TiRh2Ge in I4/mmm, tetragonal was studied in OFR2, where its volume equals 14.0 Å³/atom.
Within LAK, fluorite-type cobalt disilicide in Fm-3m, cubic ((001) biaxial strain, ε = +2%) is found to have a volume of 12.9 Å³/atom. When unstrained CoSi2 (Fm-3m) is measured, the volume is 12.87 Å³/atom (diffraction).
Within rVV10, SrLaCuGa in F-43m, cubic is found to have a volume of 27.1 Å³/atom.
SrCoO6I in P312, trigonal was studied in BLYP, where its volume equals 14.7 Å³/atom.
PdCu3 in I4/mmm, tetragonal was studied in DFT (PBEsol), where its volume equals 12.2 Å³/atom. Experiment gives PdCu3 (P4/mmm) a volume of 12.50 Å³/atom (diffraction).
Within DFT (LDA), MgScNO in P4/mmm, tetragonal is found to have a volume of 10.1 Å³/atom.
Within MS1, ZrPtSn in F-43m, cubic is found to have a volume of 21.3 Å³/atom.
ScAsS2 in P1, triclinic was studied in DFT (PBEsol), where its volume equals 22.8 Å³/atom.
Within DFT (r2SCAN), ordered AlP0.625Sb0.375 in Pm, monoclinic is found to have a volume of 23.5 Å³/atom.
orthorhombic nickel monosilicide in Pnma, orthorhombic (-2% uniaxial strain parallel to [100]) was studied in GFN1-xTB (tight binding) (remark: doubtful: it relaxed to a cell whose proportions differ from the given one's by over 8%), where its volume equals 13.9 Å³/atom. When unstrained NiSi (Pnma) is measured, the volume is 12.15 Å³/atom (diffraction).
ordered PtSe0.5S1.5 in P-3m1, trigonal was studied in rVV10, where its volume equals 19.9 Å³/atom.
Within hybrid DFT (HSE06), Sc4PAsBiSb in P2/m, monoclinic is found to have a volume of 22.6 Å³/atom.
Within DFT (PBEsol), AuAgSn in F-43m, cubic is found to have a volume of 21.7 Å³/atom.
Within PET-OMat-S (machine-learned potential), WSnO4 in Pnna (+1% biaxial strain in the (001) plane) is found to have a volume of 14.4 Å³/atom. Experiment gives unstrained WSnO4 (Pnna) a volume of 13.65 Å³/atom (diffraction).
Ti4Cr in I4/m, tetragonal ((001) biaxial strain, ε = -3%) was studied in DFT (PBEsol), where its volume equals 14.8 Å³/atom.
Rb2LuBiS4 in P2/m, monoclinic (pressure: 4 GPa) was studied in DFT (r2SCAN), where its volume equals 25.6 Å³/atom.